compound & symmetry & system & lab value & theory & result \\
\hline
hexagonal InGaO3 & P63/mmc & Ni substituting for Ga, 1 in 8 & - & r2SCAN & unit-cell parameter a 3.328 Å; c 11.95 Å; mean dopant–neighbour distance over the 5 closest atoms 1.914 Å; relative variation of the volume per atom -0.369 % \\
Ca5Ir3O12 & P-62m, No. 189 & Bi substituting for Ir, substitution level 1/6 & - & r2SCAN & unit-cell parameter a 9.421 Å; c 3.219 Å; mean dopant–neighbour distance over the 6 closest atoms 2.140 Å; relative variation of the volume per atom 2.084 % \\
RbNaZnS2 & C2/c, No. 15 & Cu substituting for Zn, substitution level 1/6 & - & HSE06 & unit-cell parameter a 8.084 Å; length of lattice vector b 11.82 Å; c 6.503 Å; mean dopant–neighbour distance over the 4 closest atoms 2.358 Å; relative variation of the volume per atom -0.301 % \\
Sb4SeTe5 & R3m, No. 160 & Ge substituting for Sb (site 2 of 4), substitution level 1/16 & - & r2SCAN+D3(BJ) & unit-cell parameter a 4.208 Å; c 60.95 Å; mean dopant–neighbour distance over the 6 closest atoms 2.947 Å; relative variation of the volume per atom -1.703 % \\
LaAu4Ag2 & I4/mmm, No. 139 & - & - & r2SCAN & unit-cell parameter a 7.244 Å; c 5.400 Å; density 13.39 g/cm^3; average nearest-neighbor distance 2.836 Å; mean La–neighbor distance (12 nearest neighbors) 3.281 Å \\
Mg2Co3Ga & R-3m, No. 166 & Fe substituting for Co, substitution level 1/12 & - & PBEsol & unit-cell parameter a 4.868 Å; c 11.86 Å; mean dopant–neighbour distance over the 6 closest atoms 2.429 Å; relative variation of the volume per atom 0.289 % \\
rock-salt MgS & Fm-3m, No. 225 & - & a = 5.191 Å (face-centred cubic), density = 2.68 g/cm³ (cubic, 298 K) & PBEsol & unit-cell parameter a 5.179 Å; density 2.696 g/cm^3; average nearest-neighbor distance 2.589 Å; mean S–neighbor distance (6 nearest neighbors) 2.589 Å \\
GaBP2 & P3m1 & - & - & r2SCAN & unit-cell parameter a 3.509 Å; c 11.84 Å \\
C15 NbCr2 & Fd-3m, No. 227 & Ta substituting for Cr, substitution level 1/16 & - & r2SCAN & unit-cell parameter a 6.966 Å; mean dopant–neighbour distance over the 6 closest atoms 2.561 Å; relative variation of the volume per atom 2.306 % \\
SrSn4 & Cmcm, No. 63 & - & a = 4.581, b = 17.315, c = 7.024 Å (orthorhombic Cmcm, 100 K, single crystal XRD, on the paper's own axes) & r2SCAN & unit-cell parameter a 4.555 Å; length of lattice vector b 17.72 Å; c 7.197 Å; density 6.430 g/cm^3; average nearest-neighbor distance 3.172 Å; separation of the closest pair of atoms 2.904 Å \\
La4Ti3O12 & R-3, No. 148 & Te substituting for Ti (site 1 of 2), substitution level 1/6 & - & HSE06 & unit-cell parameter a 5.607 Å; c 26.45 Å; mean dopant–neighbour distance over the 6 closest atoms 2.123 Å; relative variation of the volume per atom 3.382 % \\
Fe3Ni & Immm, No. 71 & - & - & PBEsol & unit-cell parameter a 2.876 Å; length of lattice vector b 3.933 Å; c 7.848 Å; density 8.464 g/cm^3; average nearest-neighbor distance 2.419 Å; separation of the closest pair of atoms 2.414 Å \\
Ag2SiTe3 & P21/c, No. 14 & - & - & PBEsol & unit-cell parameter a 7.086 Å; length of lattice vector b 7.261 Å; c 14.64 Å; density 6.223 g/cm^3; average nearest-neighbor distance 2.604 Å; β (conventional cell) 117.4 ° \\
CoTe & P4/nmm, No. 129 & Cl substituting for Te, substitution level 1/16 & - & r2SCAN+rVV10 & unit-cell parameter a 3.696 Å; c 6.023 Å; mean dopant–neighbour distance over the 4 closest atoms 2.250 Å; relative variation of the volume per atom -1.113 % \\
Ba2PdAuAl4 & Amm2, No. 38 & - & - & r2SCAN & unit-cell parameter a 7.453 Å; length of lattice vector b 4.303 Å; c 12.49 Å \\
LaYPt2 & Amm2, No. 38 & - & - & r2SCAN & unit-cell parameter a 4.532 Å; length of lattice vector b 3.867 Å; c 10.81 Å \\